DFT results

crystal & symmetry & system & functional & remark & net magnetic moment μ [μ_B/atom] & expt. \\
\hline
Ba₂TiRuO₆ & P4/mmm & +1% biaxial strain in the (100) plane & DFT-PBE & doubtful & 0.07 & - \\
LuMn4P12 & Im-3 & - & DFT-PBE & - & 0.28 & - \\
MnFe₂Pt₄Ni₅ & Pmm2 & - & DFT-PBEsol & - & 1.19 & - \\
Heusler MnFe2Al & Fm-3m & +2.4% uniaxial strain along [110], other dimensions held & DFT-PBEsol & not the ground state & 0.51 & unstrained MnFe2Al (Fm-3m): saturation moment per atom = 0.3425 μB (2 K, spontaneous magnetization) \\